Computed values

CoPtNi in Imm2, +1.5% uniaxial strain along [100]
functional: CHGNet 0.3.0 (machine-learned potential)
cell volume per atom: 13 A^3/atom

KLaSn2O6 in P4/mmm
functional: PBEsol
ρ: 6.339 g/cm^3
average nearest-neighbour interatomic distance: 2.185 Å
cell length a: 4.048 Å
unit-cell parameter c: 8.176 Å
average distance from the La site to its 12 nearest neighbors: 2.744 Å

MgInAlO4 in R3m, +1.6% biaxial strain in the (0001) plane
functional: PBEsol
cell volume per atom: 11 A^3/atom

HfNb₃Si₄ in No. 47, under 4 GPa
functional: PBE
DOS within ~0.2 eV of E_F: 0.475 states/eV per atom

FeCoPtNi in Pmmm
functional: PBE
remark: doubtful
avg. Fermi velocity v_F: 3.521 10⁵ m/s

ordered In₀.₅Ga₀.₂₅Al₀.₂₅N in No. 156, under 9 GPa
functional: revPBE
cell volume per atom: 13 A^3/atom

ThCr2Si2-type LaCo₂Si₂
functional: PBE
cell volume per atom: 16 A^3/atom
expt.: volume = 16.27 Å³/atom (diffraction)

α′-Ag3In in Pm-3m
functional: WC
cell volume per atom: 18 A^3/atom
expt.: volume = 17.79 Å³/atom (diffraction)